DFT results

Task: estimate the PBEsol result for K substituting for Rb in RbYS2 [R-3m] (1 in 7).
Answer: calculated largest energy gap near the Fermi level 2.158 eV and calculated E<sub>LUMO</sub> − E<sub>HOMO</sub> 2.158 eV
Experimentally, RbYS2 (R-3m) has an optical gap of 4.04 eV (at room temperature, from photoluminescence excitation spectra, on an Eu-doped single crystal).

Task: estimate the LDA result for Cl substituting for F in YSeF [P4/nmm] (1 in 16) (remark: doubtful: it includes the strain energy of another functional's geometry).
Answer: energy of substitution 3.37 eV

Q: What does r2SCAN give for wolframite-type manganese tungstate (remark: doubtful)?
A: The calculated largest energy gap near the Fermi level is 1.367 eV and the calculated E<sub>LUMO</sub> − E<sub>HOMO</sub> is 1.367 eV.

Q: What does r2SCAN give for MgZn<sub>3</sub>Se<sub>3</sub>Te(11-20) [R3m, rhombohedral] (film 4.1 angstroms in thickness)?
A: The ionization potential is 6.03 eV.

Task: estimate the AM05 result for Mg<sub>5</sub>NiRh<sub>5</sub>P (magnesium nickel rhodium phosphide) [C2/m, monoclinic] (intermediate pair).
Answer: density of states within about 0.4 eV of the Fermi energy 0.330 states/eV per atom

Task: estimate the LDA result for the (0001) surface of AgAl [P63/m] (9.4 Å film).
Answer: work function 4.49 eV

Task: estimate the r2SCAN+SOC result for a Si atom occupying an As lattice site (Si<sub>As</sub>) in NiAs-type AlAs [P6<sub>3</sub>/mmc, hexagonal] (1/36 substitution).
Answer: density of states within about 0.4 eV of the Fermi energy 0.210 states/eV per atom

Task: estimate the WC result for the neutral H interstitial (H<sub>i</sub>) in intermetallic PtAu<sub>3</sub> [C2/m, monoclinic] (32-atom supercell).
Answer: density of states within about 0.4 eV of the Fermi energy 0.284 states/eV per atom

Task: estimate the PBEsol result for a neutral Ga vacancy defect (Vac<sub>Ga</sub>) in intermetallic MnIrPtGa [I-4m2, tetragonal] (32-atom supercell).
Answer: density of states within about 0.4 eV of the Fermi energy 0.436 states/eV per atom, M<sub>tot</sub> per cell 0.069 Bohr magnetons and maximum site-projected spin moment 3.492 Bohr magnetons

Task: estimate the PBEsol result for intermetallic TiAgIn(001) [C2/m, monoclinic] (film 9.6 angstroms in thickness) (remark: doubtful: a label or description may not fit the structure that was computed).
Answer: total magnetic moment per atom 0.35 μB/atom

Task: estimate the LDA result for the (100) facet of Ni<sub>3</sub>Sn<sub>2</sub>Sb (nickel tin antimonide) [Cmcm, orthorhombic] (film 17.7 angstroms in thickness).
Answer: work function 4.74 eV

Q: What does HSE06 give for intermetallic Sr<sub>4</sub>Ca<sub>3</sub>Au<sub>2</sub>(010) [C2/m, monoclinic] (film 4.1 angstroms in thickness) (remark: doubtful: it includes the strain energy of another functional's geometry)?
A: The surface energy σ is 0.40 J/m^2.

Q: What does r2SCAN+D3(BJ)-ATM give for Ge substituting for Al (site 6 of 7) in GaAl7P3As5 [Pm] (1 in 14)?
A: The calculated largest energy gap near the Fermi level is 1.569 eV and the calculated E<sub>LUMO</sub> − E<sub>HOMO</sub> is 0.000 eV.

Task: estimate the SCAN result for a Sr atom occupying a Rb lattice site (Sr<sub>Rb</sub>) in Rb<sub>2</sub>KCoH<sub>6</sub> (rubidium potassium cobalt hydride) [Fm-3m, cubic] (1/8 substitution) (remark: doubtful: it includes the strain energy of another functional's geometry).
Answer: energy of substitution 0.17 eV

Task: estimate the r2SCAN+D3(BJ) result for Hf<sub>2</sub>TiTe<sub>6</sub> (hafnium titanium telluride) [R-3, rhombohedral].
Answer: volume per atom 29.6 Å3/atom

Task: estimate the PBEsol+DMFT result for Ru3Co3Ni2Al4 [P2/m].
Answer: largest local d moment surviving at long times in the paramagnet 0.408 Bohr magnetons, maximum equal-time d-shell moment 1.463 Bohr magnetons and quasiparticle mass enhancement 1.534

Task: estimate the r2SCAN result for NiAs-type AlP [P6<sub>3</sub>/mmc, hexagonal].
Answer: density of states within about 0.4 eV of the Fermi energy 0.158 states/eV per atom

Q: What does PBEsol give for Li<sub>2</sub>SiF<sub>6</sub> [P321, trigonal]?
A: The average electron effective mass is 0.67 mₑ.

Task: estimate the WC result for a neutral O vacancy defect (Vac<sub>O</sub>) (site 2 of 4) in CuInW<sub>2</sub>O<sub>8</sub> (copper indium tungsten oxide) [P2, monoclinic] (24-atom supercell, elemental reference states) (remark: doubtful: it includes the strain energy of another functional's geometry).
Answer: ΔE<sub>f</sub> 5.14 eV

Task: estimate the PBEsol result for a Sb atom occupying a S lattice site (Sb<sub>S</sub>) in Li<sub>2</sub>CuAsS<sub>4</sub> [I-42m, tetragonal] (1/20 substitution).
Answer: calculated largest energy gap near the Fermi level 0.231 eV and calculated E<sub>LUMO</sub> − E<sub>HOMO</sub> 0.231 eV

Q: What does sX-LDA give for the (11-20) facet of MgPbSe<sub>2</sub> (magnesium lead selenide) [R3m, rhombohedral] (film 10.0 angstroms in thickness)?
A: The ionization potential is 5.28 eV.

Q: What does HSE06 give for Sn<sub>4</sub>OF<sub>6</sub>(001) [P2<sub>1</sub>2<sub>1</sub>2<sub>1</sub>, orthorhombic] (film 8.0 angstroms in thickness)?
A: The calculated min. direct gap is 4.772 eV.

Q: What does HSEsol give for intermetallic AuZn<sub>5</sub>(010) [P2<sub>1</sub>/m, monoclinic] (film 12.0 angstroms in thickness) (remark: doubtful)?
A: The density of states within about 0.2 eV of the Fermi energy is 0.224 states/eV per atom.

Task: estimate the HSE06 result for a (100) surface slab of SrIrNiSb<sub>2</sub> (strontium iridium nickel antimonide) (film thickness ~11 Å, plane indexed on the ordered lattice, Rh replacing the outermost Ir atoms).
Answer: calculated electronic band gap 0.00 eV